compound & symmetry & case & functional & remark & result & experiment \\
\hline
trigonal In2PAs & P3m1, no. 156 & - & DFT (r2SCAN) & - & shear modulus (Hill average) 30.98 GPa; Young's modulus (Hill average) 79.75 GPa; elastic constant C11 107.2 GPa; elastic constant C12 45.33 GPa; elastic constant C13 33.04 GPa & - \\
HfS3 & P21/m & - & PBE+D3(BJ) & - & shear modulus (Hill average) 28.14 GPa; Young's modulus (Hill average) 69.90 GPa; Poisson's ratio (Hill average) 0.242 & - \\
C40 WSi2 & - & - & CHGNet 0.3.0 (machine-learned potential) & - & shear modulus (Hill average) 23.14 GPa; Young's modulus (Hill average) 65.66 GPa; elastic constant C11 178.5 GPa; elastic constant C12 118.7 GPa; elastic constant C13 104.1 GPa; elastic constant C33 206.6 GPa & WSi2 (I4/mmm): shear modulus = 204 GPa; WSi2 (tetragonal, I4/mmm): Young's modulus = 438 GPa \\
orthorhombic AlTaO4 & Cmmm, no. 65 & - & DFT (PBE) & - & shear modulus (Hill average) 120.1 GPa; Young's modulus (Hill average) 302.7 GPa; Poisson's ratio (Hill average) 0.261; longitudinal speed of sound in a polycrystal 7.234 km/s; transverse speed of sound in a polycrystal 4.117 km/s & - \\
trigonal Sn3S5Se & P3m1, no. 156 & - & DFT (LDA) & - & shear modulus (Hill average) 25.09 GPa; Young's modulus (Hill average) 62.62 GPa; elastic constant C11 135.9 GPa; elastic constant C12 36.78 GPa; elastic constant C13 20.74 GPa & - \\
face-centered cubic Ti & - & - & EAM (force field) & - & shear modulus (Hill average) 34.02 GPa; Young's modulus (Hill average) 91.52 GPa; elastic constant C11 119.9 GPa; elastic constant C12 87.81 GPa; elastic constant C44 55.98 GPa & Ti (hcp): Young's modulus = 116 GPa (average); Ti (α, P63/mmc): shear modulus = 45.6 GPa \\
Sr4P2O & I4/mmm & on the lattice of Sr4As2O & SevenNet-0 (machine-learned potential) & - & shear modulus (Hill average) 17.91 GPa; Young's modulus (Hill average) 46.61 GPa; elastic constant C11 74.16 GPa; elastic constant C12 18.38 GPa; elastic constant C13 22.54 GPa; elastic constant C33 76.64 GPa & - \\
monoclinic Sc5In2N7 & C2/m, no. 12 & - & SevenNet-l3i5 (machine-learned potential) & - & shear modulus (Hill average) 109.8 GPa; Young's modulus (Hill average) 275.6 GPa & - \\
CuAlO2 & R3m & - & MACE-MPA-0 (machine-learned potential) & - & shear modulus (Hill average) 32.41 GPa; Young's modulus (Hill average) 88.59 GPa; elastic constant C11 201.8 GPa; elastic constant C12 109.9 GPa; elastic constant C13 80.07 GPa; elastic constant C33 114.3 GPa & - \\
hexagonal WN2 & P6_3/mmc, no. 194 & - & AM05 & - & shear modulus (Hill average) 238.5 GPa; Young's modulus (Hill average) 591.4 GPa; elastic constant C11 610.3 GPa; elastic constant C12 196.8 GPa; elastic constant C13 219.6 GPa & - \\
zinc blende SiGe & - & - & PW91 & - & shear modulus (Hill average) 54.93 GPa; Young's modulus (Hill average) 132.2 GPa; elastic constant C11 129.3 GPa; elastic constant C12 46.62 GPa; elastic constant C44 66.44 GPa & - \\
rhombohedral Li2VBiO6 & R3, no. 146 & - & MACE-MPA-0 (machine-learned potential) & - & shear modulus (Hill average) 31.98 GPa; Young's modulus (Hill average) 83.60 GPa; elastic constant C11 170.7 GPa; elastic constant C12 79.14 GPa; elastic constant C13 24.21 GPa; elastic constant C33 99.45 GPa & - \\
YOH & Fddd & - & DFT (PBE) & - & shear modulus (Hill average) 48.03 GPa; Young's modulus (Hill average) 124.6 GPa & - \\
trigonal InB3N4 & P3m1, no. 156 & - & PET-MAD-S 1.6 (machine-learned potential) & - & shear modulus (Hill average) 140.7 GPa; Young's modulus (Hill average) 355.2 GPa; elastic constant C11 401.4 GPa; elastic constant C12 84.26 GPa; elastic constant C13 192.0 GPa; elastic constant C33 615.2 GPa & - \\
monoclinic TaMo2CuAl7 & Cm, no. 8 & - & PET-OMAD-S (machine-learned potential) & - & shear modulus (Hill average) 86.72 GPa; Young's modulus (Hill average) 216.3 GPa & - \\
cubic InB3Sb4 & P-43m, no. 215 & - & r²SCAN+D4 & doubtful & shear modulus (Hill average) 47.35 GPa; Young's modulus (Hill average) 118.9 GPa; elastic constant C11 131.7 GPa; elastic constant C12 55.73 GPa; elastic constant C44 54.86 GPa; Poisson's ratio (Hill average) 0.256 & - \\
orthorhombic YTi2CoH6 & Amm2, no. 38 & - & MACE-MPA-0 (machine-learned potential) & - & shear modulus (Hill average) 45.27 GPa; Young's modulus (Hill average) 119.5 GPa; Poisson's ratio (Hill average) 0.320; longitudinal speed of sound in a polycrystal 5.959 km/s; transverse speed of sound in a polycrystal 3.065 km/s; elastic Debye temperature 498.8 K & - \\
α-Ge & - & - & GFN1-xTB (tight binding) & - & shear modulus (Hill average) 32.38 GPa; Young's modulus (Hill average) 84.04 GPa; elastic constant C11 103.3 GPa; elastic constant C12 52.18 GPa; elastic constant C44 37.92 GPa; Poisson's ratio (Hill average) 0.298 & shear modulus = 56.6 GPa (diamond, isotropic polycrystal average), Young's modulus = 132 GPa, C11 = 128.5 GPa (cubic, 298 K), C12 = 47.9 GPa (single crystal, 293 K, ultrasonic), C44 = 67.1 GPa (at room temperature, by ultrasonic waves, on a single crystal), Poisson's ratio = 0.278 (diamond cubic, 125 to 375 K) \\
cubic PtMg2 & Fm-3m, no. 225 & - & MACE-MPA-0 (machine-learned potential) & - & shear modulus (Hill average) 23.13 GPa; Young's modulus (Hill average) 62.00 GPa; elastic constant C11 104.9 GPa; elastic constant C12 44.64 GPa; elastic constant C44 19.35 GPa; Poisson's ratio (Hill average) 0.340 & - \\
rhombohedral CdZn4O5 & R3m, no. 160 & - & MACE-MPA-0 (machine-learned potential) & - & shear modulus (Hill average) 33.69 GPa; Young's modulus (Hill average) 92.11 GPa; elastic constant C11 171.2 GPa; elastic constant C12 86.02 GPa; elastic constant C13 80.57 GPa; elastic constant C33 204.8 GPa & - \\
hexagonal TaSiC2 & P6_3mc, no. 186 & - & SevenNet-l3i5 (machine-learned potential) & - & shear modulus (Hill average) 71.51 GPa; Young's modulus (Hill average) 191.6 GPa; elastic constant C11 318.4 GPa; elastic constant C12 132.2 GPa; elastic constant C13 142.4 GPa; elastic constant C33 316.8 GPa & - \\
monoclinic TaMo3N2 & C2/m, no. 12 & - & PET-OMat-S (machine-learned potential) & - & shear modulus (Hill average) 108.3 GPa; Young's modulus (Hill average) 286.7 GPa; Poisson's ratio (Hill average) 0.323; longitudinal speed of sound in a polycrystal 6.137 km/s; transverse speed of sound in a polycrystal 3.136 km/s; elastic Debye temperature 451.0 K & - \\
cubic Al2SbAs & F-43m, no. 216 & - & PET-OMAD-S+D3(BJ) (machine-learned potential) & - & shear modulus (Hill average) 31.18 GPa; Young's modulus (Hill average) 79.80 GPa; highest zone-centre vibration of the computed cell 366.5 cm⁻¹; energy relative to the P-4m2 order 8.455 meV/atom & - \\
orthorhombic TaMo & Cmmm, no. 65 & - & EAM (force field) & - & shear modulus (Hill average) 92.48 GPa; Young's modulus (Hill average) 244.9 GPa; Poisson's ratio (Hill average) 0.324; longitudinal speed of sound in a polycrystal 5.069 km/s; transverse speed of sound in a polycrystal 2.587 km/s; elastic Debye temperature 338.0 K & - \\
Ca2TiSiO6 & P4/mmm & - & SevenNet-l3i5+D3(BJ) (machine-learned potential) & - & shear modulus (Hill average) 119.3 GPa; Young's modulus (Hill average) 301.5 GPa; elastic constant C11 388.1 GPa; elastic constant C12 101.4 GPa; elastic constant C13 152.6 GPa; elastic constant C33 322.1 GPa & Ca2TiSiO6 (Fm-3m): shear modulus = 109 GPa (ultrasonic interferometry) \\
monoclinic La2ScAlO6 & C2/m, no. 12 & - & SevenNet-0 (machine-learned potential) & - & shear modulus (Hill average) 65.75 GPa; Young's modulus (Hill average) 173.3 GPa; Poisson's ratio (Hill average) 0.318; longitudinal speed of sound in a polycrystal 6.401 km/s; transverse speed of sound in a polycrystal 3.308 km/s; elastic Debye temperature 477.4 K & - \\
tetragonal GeSi3 & P-4m2, no. 115 & - & GFN1-xTB (tight binding) & - & shear modulus (Hill average) 42.77 GPa; Young's modulus (Hill average) 109.1 GPa; elastic constant C11 144.3 GPa; elastic constant C12 38.37 GPa; elastic constant C13 60.13 GPa; elastic constant C33 123.2 GPa & - \\
trigonal Hg2Zn2S3Se & P3m1, no. 156 & - & DFT (PBE) & - & shear modulus (Hill average) 20.22 GPa; Young's modulus (Hill average) 53.91 GPa; elastic constant C11 76.25 GPa; elastic constant C12 40.40 GPa; elastic constant C13 36.83 GPa; elastic constant C33 108.6 GPa & - \\
Ge3Si7 & R3m & - & Tersoff (force field) & - & shear modulus (Hill average) 54.75 GPa; Young's modulus (Hill average) 136.7 GPa; elastic constant C11 173.3 GPa; elastic constant C12 54.89 GPa; elastic constant C13 44.42 GPa; elastic constant C33 182.6 GPa & - \\
trigonal Li2CuBr3 & P-3m1, no. 164 & - & PBE+D3(BJ) & - & shear modulus (Hill average) 18.93 GPa; Young's modulus (Hill average) 48.79 GPa; elastic constant C11 64.34 GPa; elastic constant C12 24.30 GPa; elastic constant C13 26.76 GPa & - \\
rhombohedral Mg4Zn3O7 & R3m, no. 160 & - & rigid-ion Morse (force field) & - & shear modulus (Hill average) 105.8 GPa; Young's modulus (Hill average) 264.6 GPa; energy relative to the R-3m order with 43% unlike pairs 0.135 meV/atom; Poisson's ratio (Hill average) 0.251; longitudinal speed of sound in a polycrystal 7.855 km/s; transverse speed of sound in a polycrystal 4.528 km/s & - \\
orthorhombic BaTiSe2H2 & Pmm2, no. 25 & - & PET-OMat-S (machine-learned potential) & - & shear modulus (Hill average) 39.38 GPa; Young's modulus (Hill average) 98.22 GPa & - \\